Computed values

SnPtS4 (P-3m1) was studied in DFT (PBEsol) (remark: doubtful: it includes the strain energy of another functional's geometry), where its ΔE_f equals -0.4 eV atom⁻¹.

Within SCAN, platinum monogermanide (No. 164) (remark: doubtful: it relaxed to a cell whose proportions differ from the given one's by over 8%) is found to have a ΔE_f of -0.3 eV atom⁻¹. In the lab, PtGe (Pnma) shows a formation enthalpy of -91 kJ/mol, or -0.47 eV per atom (by direct synthesis calorimetry).

Within DFT-LDA, GaBAl2N4 (P3m1) (remark: doubtful: it includes the strain energy of another functional's geometry) is found to have a ΔE_f of -1.2 eV atom⁻¹.

Ga3AlAs3Bi (Amm2) was studied in DFT-LDA (remark: doubtful: it includes the strain energy of another functional's geometry), where its ΔE_f equals -0.2 eV atom⁻¹.